1. YAuBi₂ (space group P4/mmm), neutral bismuth-site vacancy (V(Bi)), 32-atom cell: DFT-PBEsol density of states within about 0.4 eV of the Fermi level 0.467 states/eV per atom
2. CsPbAs (space group R3m), (010) surface plane, 6.5 Å film: DFT-HSE06 computed smallest direct gap 0.903 eV
3. B2 Mo₀.₅W₀.₅ (space group Pm3̄m): DFT (LDA) density of states within about 0.4 eV of the Fermi level 0.545 states/eV per atom
4. K3NbSeTe3 (space group R3m), neutral Te vacancy, 32-atom cell: DFT-HSE06 computed widest gap near the Fermi level 0.904 eV, net spin moment of the cell 2 μB, largest spin moment on one atom 1.372 μB
5. Ag₂RhBr₆ (space group P3̄1m): DFT (LDA) computed band gap 0.00 eV
6. ScHf2Zn9 (space group C2/m), (100) surface, 8.4 Å film: SevenNet-0 (machine-learned potential) surface energy 1.25 J/m2
7. Ba₂ZnSi₂O₇ (space group C2/c), rubidium dopant on a barium site (Rb(Ba)), 12.5% Rb: DFT-PBEsol (remark: doubtful: the moment doesn't fit the electron count, so bands are partly filled on this k-mesh) net spin moment of the cell 0.795 μB, largest spin moment on one atom 0.088 μB
8. CaIn₂Ir₄Ge₄ (space group I4̄2m): DFT-r2SCAN volume 19.0 Å³/atom
9. FeNiSnO4 (space group Imma), Cu substituting for Fe, 1 in 4: optPBE-vdW (remark: doubtful: the average over energy may be far from the value at the Fermi level itself, and can even change the other way) density of states within about 0.4 eV of the Fermi level 0.391 states/eV per atom
10. BaTlSb (space group P6₃mc), (101̄0) surface plane, 4.2 Å film: DFT-PBEsol mean distance to the nearest neighbour 3.015 Å, distance between the film's outermost nuclei 3.264 Å, shortest distance between two atoms 2.889 Å
11. Sr₃TiRuO₇ (space group I4mm): DFT-r2SCAN (remark: doubtful) spin polarisation near the Fermi level -68.66 %
12. Y₂Ag₂MgGa₂ (space group C2/m): DFT-r2SCAN density 6.243 g/cm³, mean distance to the nearest neighbour 2.739 Å, lattice constant a 10.30 Å, lattice constant b 4.550 Å, lattice constant c 6.632 Å, β of the conventional cell 107.6 °
13. hexagonal YInO₃ (space group P6₃cm), platinum dopant on an indium site (Pt(In)), 1 in 6: B1WC computed widest gap near the Fermi level 1.760 eV, computed gap between filled and empty levels 1.760 eV, net spin moment of the cell 1 μB, largest spin moment on one atom 0.542 μB [experimental value: undoped YInO3 (P63cm): band gap 3.8 eV (powder, diffuse reflectance edge)]
14. GaBP₂ (space group Pm), neutral interstitial lithium atom (Liᵢ), 24-atom cell, from the pure elements: DFT-r2SCAN formation energy 0.96 eV
15. YPd2Sn, (110) film, about 7 Å thick, with Au for the outermost Pd: DFT-HSE06 density of states within about 0.2 eV of the Fermi level 0.330 states/eV per atom
16. NaLi₃Au₄Br₈ (space group R3̄m): DFT-HSE06 (remark: doubtful: it includes the strain energy of another functional's geometry) formation energy -0.95 eV/atom
17. ordered W₀.₅Mo₀.₅Si (space group P4mm), neutral molybdenum-site vacancy (V(Mo)), 32-atom cell, from the pure elements: DFT-r2SCAN formation energy 3.76 eV
18. TiTaAl4 (space group Cmcm), neutral H interstitial, 36-atom cell: DFT (LDA) density of states within about 0.4 eV of the Fermi level 0.458 states/eV per atom
19. Mn6CN2 (space group P-31m): MACE-MPA-0 (machine-learned potential) elastic constant C44 97.66 GPa, Poisson's ratio (Hill average) 0.150, longitudinal speed of sound in a polycrystal 5.468 km/s, transverse speed of sound in a polycrystal 3.510 km/s, elastic Debye temperature 540.5 K
20. Cs₃Au₂I (space group P4/mmm): DFT-PBEsol static dielectric constant 8.7
21. TiPt8 (space group I4/mmm), Ge substituting for Pt (next to 11 Pt and 1 Ti), 4.17% Ge: DFT-r2SCAN lattice constant a 8.378 Å, lattice constant c 3.888 Å, mean distance from the doped site to its 12 nearest neighbours 2.778 Å, change in volume per atom 0.035 %
22. Ti₃VTe₆ (space group R3̄): DFT-PBEsol density of states within about 0.4 eV of the Fermi level 0.718 states/eV per atom, spin polarisation near the Fermi level 11.73 %, largest spin moment on one atom 1.679 μB
23. Y₃Ge₂ (space group P4/mbm), (101) surface plane, 7.3 Å film: DFT-r2SCAN density of states within about 0.2 eV of the Fermi level 0.834 states/eV per atom
24. NaLiSn2Br6 (space group R3), neutral Na-on-Sn antisite (site 1 of 2), 30-atom cell, from the pure elements: DFT-PBEsol formation energy -0.92 eV